Computed values

[GGA-PBEsol] Sc3GaN (Pm-3m): ν_VRH = 0.191, polycrystalline P-wave velocity = 7.421 km s⁻¹, speed of sound (shear waves, polycrystal) = 4.587 km s⁻¹, θD^el = 593.5 K
[GGA-PBEsol] Ra2YMoO6 (Fm-3m): ν_VRH = 0.267, polycrystalline P-wave velocity = 5.627 km s⁻¹, speed of sound (shear waves, polycrystal) = 3.171 km s⁻¹, θD^el = 426.9 K
[GGA-PBEsol] YScGe2 (Amm2): ν_VRH = 0.235, polycrystalline P-wave velocity = 5.474 km s⁻¹, speed of sound (shear waves, polycrystal) = 3.222 km s⁻¹, θD^el = 389.2 K
[GGA-PBEsol] HfTaInAl (P4mm): ν_VRH = 0.288, polycrystalline P-wave velocity = 4.413 km s⁻¹, speed of sound (shear waves, polycrystal) = 2.407 km s⁻¹, θD^el = 302.1 K
[HSE06] ScTiAl4 (F-43m): ν_VRH = 0.169, polycrystalline P-wave velocity = 8.311 km s⁻¹, speed of sound (shear waves, polycrystal) = 5.243 km s⁻¹, θD^el = 669.7 K
[r²SCAN] Sr3AlO (Pm-3m): ν_VRH = 0.301, polycrystalline P-wave velocity = 4.365 km s⁻¹, speed of sound (shear waves, polycrystal) = 2.329 km s⁻¹, θD^el = 256.0 K
[GGA-PBEsol] Zn2PtAg (Pmmm): ν_VRH = 0.365, polycrystalline P-wave velocity = 4.090 km s⁻¹, speed of sound (shear waves, polycrystal) = 1.886 km s⁻¹, θD^el = 258.9 K
[GGA-PBEsol] SrGeCl6 (Fm-3m): ν_VRH = 0.352
[HSE06] Ti6ZnGa (Pm-3): ν_VRH = 0.237, polycrystalline P-wave velocity = 6.402 km s⁻¹, speed of sound (shear waves, polycrystal) = 3.757 km s⁻¹, θD^el = 491.2 K
[HSE12] Fr2RbBiF6 (Fm-3m): ν_VRH = 0.331
[GGA-PBEsol] CuPd3Ni4 (R-3m): ν_VRH = 0.318, polycrystalline P-wave velocity = 5.530 km s⁻¹, speed of sound (shear waves, polycrystal) = 2.859 km s⁻¹, θD^el = 413.1 K
[GGA-PBEsol] KTlGeCl6 (F-43m): ν_VRH = 0.280, polycrystalline P-wave velocity = 2.808 km s⁻¹, speed of sound (shear waves, polycrystal) = 1.553 km s⁻¹, θD^el = 176.1 K
[GGA-PBEsol] Cu3GeN (Pm-3m): ν_VRH = 0.421, polycrystalline P-wave velocity = 4.835 km s⁻¹, speed of sound (shear waves, polycrystal) = 1.781 km s⁻¹, θD^el = 261.3 K
[GGA-PBEsol] VWIr2 (Cmmm): ν_VRH = 0.282, polycrystalline P-wave velocity = 5.543 km s⁻¹, speed of sound (shear waves, polycrystal) = 3.054 km s⁻¹, θD^el = 418.9 K
[HSEsol] Hf2MoFe (Fm-3m): ν_VRH = 0.335, polycrystalline P-wave velocity = 4.511 km s⁻¹, speed of sound (shear waves, polycrystal) = 2.247 km s⁻¹, θD^el = 296.1 K
[GGA-PBEsol] rock-salt MgTe: ν_VRH = 0.227, polycrystalline P-wave velocity = 4.401 km s⁻¹, speed of sound (shear waves, polycrystal) = 2.617 km s⁻¹, θD^el = 292.1 K
[HSE06] SrInF6 (Fm-3m): ν_VRH = 0.343
[GGA-PBEsol] IrRh7 (Fm-3m): ν_VRH = 0.252, polycrystalline P-wave velocity = 6.290 km s⁻¹, speed of sound (shear waves, polycrystal) = 3.623 km s⁻¹, θD^el = 502.2 K
[GGA-PBEsol] HfWB2 (Amm2): ν_VRH = 0.199, polycrystalline P-wave velocity = 6.237 km s⁻¹, speed of sound (shear waves, polycrystal) = 3.823 km s⁻¹, θD^el = 561.2 K
[optB88-vdW] CuPF6 (Fm-3m): ν_VRH = 0.419, polycrystalline P-wave velocity = 4.196 km s⁻¹, speed of sound (shear waves, polycrystal) = 1.570 km s⁻¹, θD^el = 217.4 K
[GGA-PBEsol] L12 TiIr3 (Pm-3m): ν_VRH = 0.264, polycrystalline P-wave velocity = 5.588 km s⁻¹, speed of sound (shear waves, polycrystal) = 3.166 km s⁻¹, θD^el = 433.9 K
[GGA-PBEsol] zinc-blende MgO: ν_VRH = 0.331, polycrystalline P-wave velocity = 8.033 km s⁻¹, speed of sound (shear waves, polycrystal) = 4.037 km s⁻¹, θD^el = 589.4 K; vs lab value: MgO (Fm-3m): Poisson's ratio = 0.18 (295 K, Voigt-Reuss-Hill average of measured elastic constants), longitudinal speed of sound = 9.71 km/s (298 K), Debye temperature = 946 K (limit as T approaches 0 K); MgO (periclase, Fm-3m): transverse speed of sound = 6.01 km/s
[GGA-PBEsol] BaGeF6 (Fm-3m): ν_VRH = 0.343
[HSE06] MgHfRuPt (F-43m): ν_VRH = 0.265, polycrystalline P-wave velocity = 4.956 km s⁻¹, speed of sound (shear waves, polycrystal) = 2.804 km s⁻¹, θD^el = 367.7 K
[GGA-PBEsol] K2S (Fm-3m): ν_VRH = 0.290, polycrystalline P-wave velocity = 4.278 km s⁻¹, speed of sound (shear waves, polycrystal) = 2.328 km s⁻¹, θD^el = 242.1 K
[GGA-PBEsol] Ti3Zn (Pm-3n): ν_VRH = 0.258, polycrystalline P-wave velocity = 6.235 km s⁻¹, speed of sound (shear waves, polycrystal) = 3.562 km s⁻¹, θD^el = 472.8 K
[GGA-PBEsol] C15 TaV2 (Fd-3m): ν_VRH = 0.411, polycrystalline P-wave velocity = 4.985 km s⁻¹, speed of sound (shear waves, polycrystal) = 1.939 km s⁻¹, θD^el = 267.7 K; vs lab value: Poisson's ratio = 0.375 (300 K, resonant ultrasound spectroscopy), Debye temperature = 295 K (polycrystal, from elastic constants, resonant ultrasound spectroscopy)
[PET-OMAD-S (machine-learned potential)] MgAuSb (F-43m): ν_VRH = 0.354, polycrystalline P-wave velocity = 3.446 km s⁻¹, speed of sound (shear waves, polycrystal) = 1.637 km s⁻¹, θD^el = 194.5 K
[GGA-PBEsol] A15 Nb3Ir: ν_VRH = 0.304, polycrystalline P-wave velocity = 5.740 km s⁻¹, speed of sound (shear waves, polycrystal) = 3.048 km s⁻¹, θD^el = 397.1 K; vs lab value: Debye temperature = 409 K (A15)
[rev-vdW-DF2] In3BN4 (P-43m): ν_VRH = 0.296, polycrystalline P-wave velocity = 6.251 km s⁻¹, speed of sound (shear waves, polycrystal) = 3.367 km s⁻¹, θD^el = 477.5 K
[BEEF-vdW] MnFeCoSi (F-43m): ν_VRH = 0.286, polycrystalline P-wave velocity = 7.104 km s⁻¹, speed of sound (shear waves, polycrystal) = 3.892 km s⁻¹, θD^el = 580.6 K
[GGA-PBEsol] La2Co2NiPtAs4 (C222): ν_VRH = 0.335, polycrystalline P-wave velocity = 4.167 km s⁻¹, speed of sound (shear waves, polycrystal) = 2.075 km s⁻¹, θD^el = 267.1 K